Computed values

Q: What does HSE06@PBE give for a sheet of Hf2ZrS4Se2 (space group C2/m) (2 layers)?
A: The calculated band gap E$_g$ is 1.72 eV.

Task: estimate the HSE06@PBE result for the (11$\bar{2}$0) surface plane of MgBe$_2$As$_2$ (space group P$\bar{3}$m1, no. 164) (7.5 Å film).
Answer: calculated band gap E$_g$ 1.73 eV

Q: What does PBEsol give for the (100) surface plane of Al$_2$BP$_3$ (space group I$\bar{4}$m2, no. 119) (5.4 Å film)?
A: The calculated band gap E$_g$ is 0.00 eV.

Task: estimate the PBEsol result for the (11$\bar{2}$0) surface plane of hexagonal titanium diboride (10.6 Å film).
Answer: calculated band gap E$_g$ 0.00 eV
Experiment gives bulk TiB2 (P6/mmm) a band gap of 0 eV (a metal, no gap).

Q: What does HSE06@PBE give for chalcopyrite BeSiAs$_2$ (space group I$\bar{4}$2d, no. 122)?
A: The calculated band gap E$_g$ is 1.65 eV.

Task: estimate the PBE+U+D3 result for the (11$\bar{2}$0) surface plane of lanthanum copper oxysulfide (space group P$\bar{6}$m2, no. 187) (8.0 Å film).
Answer: calculated band gap E$_g$ 2.48 eV
In experiments on bulk LaCuOS (ZrCuSiAs type, P4/nmm), the band gap is 3.1 eV.

Q: What does HSE06@PBE give for the (010) surface plane of monoclinic zirconium(IV) oxide (10.4 Å film)?
A: The calculated band gap E$_g$ is 3.46 eV.
Experiment gives bulk ZrO2 (P21/c) a band gap of 5.3 eV.

Q: What does PBE0@PBE give for a thin (001)-oriented layer of tin(IV) oxide (about 8 Å thick)?
A: The calculated band gap E$_g$ is 2.87 eV.

Q: What does PW91 give for the (100) surface plane of Mg$_2$CaSn$_2$S$_5$ (space group I4/mmm, no. 139) (4.0 Å film)?
A: The calculated band gap E$_g$ is 2.19 eV.

Q: What does PBE+D3(BJ) give for an ultrathin sheet of poitevinite (H$_2$CuSO$_5$) (2 layers) (remark: doubtful)?
A: The calculated band gap E$_g$ is 0.62 eV.

Task: estimate the PBE+D3(BJ) result for MoWSe4 (space group C2/m).
Answer: calculated band gap E$_g$ 0.81 eV
In the lab, Mo0.5W0.5Se2 (monolayer, P63/mmc) shows an optical gap of 1.57 eV (monolayer, 300 K, photoluminescence).

Task: estimate the rev-vdW-DF2 result for ordered Sc$_{0.5}$In$_{0.5}$N (space group Pmmn, no. 59).
Answer: calculated band gap E$_g$ 1.76 eV

Q: What does LDA give for an ultrathin sheet of rhombohedral boron nitride (5 layers)?
A: The calculated band gap E$_g$ is 3.74 eV.
In experiments on BN (R3m), the optical gap is 6.15 eV (film, 1 layer, 4 K, deep-UV reflectance contrast).

Q: What does PBE give for the (001) surface plane of titanium(II) selenide (space group Pnma, no. 62) (6.2 Å film)?
A: The calculated band gap E$_g$ is 0.00 eV.

Q: What does HSE06@PBE give for an ultrathin sheet of 2H-WSSe (2 layers)?
A: The calculated band gap E$_g$ is 1.52 eV.
In experiments on WSSe (P3m1), the optical gap is 1.84 eV (film, 1 layer, photoluminescence band centre).

Task: estimate the HSE06@PBE result for an ultrathin sheet of α-germanium(II) sulfide (3 layers).
Answer: calculated band gap E$_g$ 2.16 eV
Experiment gives GeS (Pnma) a band gap of 1.6 eV (nanostructure, 60 layers, absorption edge).

Q: What does PBE give for the (11-20) surface of CdZnSe2 (space group P3m1) (4.1 Å film)?
A: The calculated band gap E$_g$ is 2.41 eV.
In experiments on bulk CdZnSe2 (alloy, F-43m), the band gap is 2.1 eV (experimental value quoted from Adachi's 2009 compilation).

Q: What does LDA give for a sheet of Sc4SeTe5?
A: The calculated band gap E$_g$ is 0.36 eV.

Q: What does PBE give for strontium zirconium trioxide (space group Imma, no. 74)?
A: The calculated band gap E$_g$ is 3.69 eV.

Q: What does r²SCAN+D3(BJ) give for an ultrathin sheet of diantimony tritelluride (space group R$\bar{3}$m, no. 166) (1 layer)?
A: The calculated band gap E$_g$ is 0.96 eV.
Experimentally, bulk Sb2Te3 (rhombohedral, R-3m) has a band gap of 0.3 eV.

Q: What does HSEsol give for ordered Si$_{0.5}$Ge$_{0.25}$Sn$_{0.25}$ (space group P3m1, no. 156)?
A: The calculated band gap E$_g$ is 0.21 eV.

Q: What does WC give for V$_3$Ta$_2$NbC$_6$ (space group P$\bar{6}$, no. 174)?
A: The calculated band gap E$_g$ is 0.00 eV.

Q: What does PBE give for the (100) surface plane of ZrSnTe (space group P4/nmm, no. 129) (4.1 Å film)?
A: The calculated band gap E$_g$ is 0.00 eV.

Q: What does rev-vdW-DF2 give for the (100) surface of In2GaAs3 (space group I-4m2) (6.2 Å film)?
A: The calculated band gap E$_g$ is 0.16 eV.